Compound & Space group & Functional & V/N [Å³/atom] & experiment \\
\hline
beryllium (Be) & P63/mmc, #194 & r²SCAN & 7.9 & volume 8.11 Å³/atom (diffraction) \\